Simulation summary

With r2SCAN, we obtain for the (031) ZrWMo surface in Imma a surface energy of 3.10 J/m².
With r2SCAN, we obtain for holmium(III) telluride in Fddd (remark: 4f moments left out) a net moment of 0.00 μB per atom.
With r2SCAN+U, we obtain for CuMgP<sub>2</sub>O<sub>7</sub> in P-1 a net moment of 0.00 μB per atom.
Calculations on Er<sub>6</sub>MnTe<sub>2</sub> in P-62m with r2SCAN yield a shear modulus of 34 GPa and a Young's modulus of 86 GPa.
With r2SCAN+D4, we obtain for the (001) ScSbS<sub>3</sub> surface in P2<sub>1</sub>/m a surface energy of 0.12 J/m².
Calculations on SrCu2GeS4 in P3221 with r2SCAN yield a lattice thermal conductivity along a at 300 K by the Boltzmann equation in r2SCAN of 1.77 W/(m K), a lattice thermal conductivity along b at 300 K by the Boltzmann equation in r2SCAN of 1.77 W/(m K), a lattice thermal conductivity along c at 300 K by the Boltzmann equation in r2SCAN of 1.66 W/(m K), a free path beyond which half of the heat is carried at 300 K by the Boltzmann equation in r2SCAN of 50.7 nm, a mean lattice thermal conductivity with one isotope of each element at 300 K by the Boltzmann equation in r2SCAN of 1.74 W/(m K) and a share of the heat-carrying phonons' scattering that is by four-phonon collisions at 300 K by the Boltzmann equation in r2SCAN of 8.1 %.
With DD-r2SCANH with spin-orbit coupling, we obtain for BaZn<sub>2</sub>Si<sub>2</sub>O<sub>7</sub> in Cmcm a calculated band gap of 7.22 eV.
Calculations on Sr<sub>2</sub>Au<sub>3</sub>Bi in P2<sub>1</sub>/m with PBEsol yield a net moment of 0.00 μB per atom.
With r2SCAN, we obtain for Mo<sub>2</sub>Si in Fddd a shear modulus of 149 GPa and a Young's modulus of 375 GPa.
With r2SCAN, we obtain for the (111) Sr<sub>2</sub>LaSbO<sub>6</sub> surface in P2<sub>1</sub>/c a surface energy of 1.04 J/m².
Calculations on CuGeAsSe in Pmn21 (temperature: 300) with HSE06 yield a share of the heat-carrying phonons' scattering that is by four-phonon collisions at 300 K by the Boltzmann equation in HSE06 of 13.4 % and a free path beyond which half of the heat is carried at 300 K by the Boltzmann equation in HSE06 of 187.2 nm.
With PBEsol, we obtain for Y<sub>3</sub>Co<sub>2</sub>Ge<sub>3</sub> in Cmcm a bulk modulus of 107 GPa.
Calculations on Ag<sub>2</sub>SnTe<sub>2</sub>S in Cc with HSE06 yield a calculated least direct gap of 0.32 eV.
Calculations on Cd<sub>3</sub>Ga<sub>2</sub>Ge<sub>3</sub>O<sub>12</sub> in Ia-3d with r2SCAN yield a density of 6.46 g/cm³, an energy above competing phases of -30 meV/atom and a cohesive energy of 4.52 eV/atom.
With r2SCAN, we obtain for antifluorite lithium telluride in Fm-3m a density of 3.40 g/cm³, an energy above competing phases of -254 meV/atom and a cohesive energy of 3.00 eV/atom. In the lab, Li2Te (Fm-3m) shows a density of 3.39 g/cm³ (fluorite, X-ray) and a cohesive energy of 2.97 eV per atom (heats of formation).
With r2SCAN, we obtain for Ba<sub>2</sub>SnS<sub>4</sub> in P2<sub>1</sub>/c a lattice thermal conductivity in its best direction at 300 K by the Boltzmann equation in r2SCAN of 0.52 W/(m K).
With r2SCAN+rVV10, we obtain for Zr7N8 in C2/m a volume of 12.6 Å³ per atom.
Calculations on Y<sub>4</sub>Ga<sub>2</sub>O in I4/mmm with r2SCAN yield a shear modulus of 52 GPa and a Young's modulus of 127 GPa.
Calculations on Pd4Zn9 in I-42m with r2SCAN yield a width of the hyperbolic range of photon energy of 0.00 eV, a chroma C* of 4, a lightness L* of 79, a redness a* of 1, a yellowness b* of 4 and a least plasma energy over polarisations of 4.68 eV.
With HSE06, we obtain for zircon-type calcium chromate a volume of 13.7 Å³ per atom. Experiment gives it a volume of 13.89 Å³/atom (diffraction).
With r2SCAN+rVV10, we obtain for Al2SiO5 in Pnnm a volume of 10.6 Å³ per atom. When Al2SiO5 (Pnnm) is measured, the volume is 10.71 Å³/atom (295 K, diffraction).
With HSE06, we obtain for Zr₂TlN in P6₃/mmc a net moment of 0.00 μB per atom.
Calculations on Ca<sub>3</sub>Rh<sub>4</sub>Ge<sub>4</sub> in Immm with r2SCAN yield a net moment of 0.00 μB per atom.
Calculations on Ni2Ge in Pnma with r2SCAN yield a net moment of 0.00 μB per atom.
Calculations on AgZn<sub>2</sub>InTe<sub>4</sub> in I-42m with r2SCAN, harmonic yield a top of the phonon spectrum by r2SCAN of 189 cm⁻¹, a lowest phonon among the waves that double the cell (negative if imaginary) by r2SCAN of 33 cm⁻¹, a ratio of the lowest phonon gap's upper edge to its lower (1 if there is no gap) by r2SCAN of 1.06, a root-mean-square displacement of In along one axis at 0 K by r2SCAN of 0.0429 Å, a mean frequency of In's vibrations by r2SCAN of 117 cm⁻¹ and a mean force constant of In by r2SCAN of 116 N/m.
With r2SCAN, we obtain for Na<sub>2</sub>BeSiO<sub>4</sub> in P2<sub>1</sub>/c a bulk modulus of 94 GPa.
With r2SCAN, we obtain for CaNi<sub>5</sub> in P6/mmm a net moment of 0.43 μB per atom.
Calculations on YScV<sub>2</sub>O<sub>8</sub> in I-4m2 (temperature: 300, mass of: Sc, mass: 88.9) with Boltzmann equation in r2SCAN+U, with Sc's mass set to 88.9 yield a mean lattice thermal conductivity at 300 K by the Boltzmann equation in r2SCAN+U, with one element's mass changed of 2.51 W/(m K), a lattice thermal conductivity in its best direction at 300 K by the Boltzmann equation in r2SCAN+U, with one element's mass changed of 2.70 W/(m K), a lattice thermal conductivity in its worst direction at 300 K by the Boltzmann equation in r2SCAN+U, with one element's mass changed of 2.41 W/(m K), a ratio of the best direction's lattice thermal conductivity to the worst's at 300 K by the Boltzmann equation in r2SCAN+U, with one element's mass changed of 1.12, a mean lattice thermal conductivity with one isotope of each element at 300 K by the Boltzmann equation in r2SCAN+U, with one element's mass changed of 2.51 W/(m K) and a mean width of the phonons, as a share of their frequency, at 300 K by the Boltzmann equation in r2SCAN+U, with one element's mass changed of 4.90 %.
With HSE06, we obtain for rhombohedral Bi2Te3 in R-3m a calculated band gap of 0.85 eV. Experimentally, it has a band gap of 0.15 eV (300 K).
With HSE06, we obtain for Ir3Sn5 in P21/c a calculated least direct gap of 0.41 eV and a calculated band gap with spin-orbit coupling of 0.40 eV.
With r2SCAN+D4, we obtain for the (10-17) platinum monoboride surface in R-3m a surface energy of 2.15 J/m².
With LDA, we obtain for gray As in R-3m a shear modulus of 42 GPa and a Young's modulus of 103 GPa. Measurements on As (R-3m) find a Young's modulus of 75.8 GPa.